Within r2SCAN+D4, monoclinic TeSe4 (No. 9) is found to have an average volume per atom of 32.9 Å3/atom.
Within r²SCAN, BaPt3In2 (P6/mmm) is found to have an average volume per atom of 22.8 Å3/atom.
When CdSe (P63mc) is measured, the volume is 28.05 Å³/atom (diffraction). Within r2SCAN+rVV10, hexagonal CdSe is found to have an average volume per atom of 28.4 Å3/atom.
Within r²SCAN, V2SiO5 (I41/amd) is found to have an average volume per atom of 11.2 Å3/atom.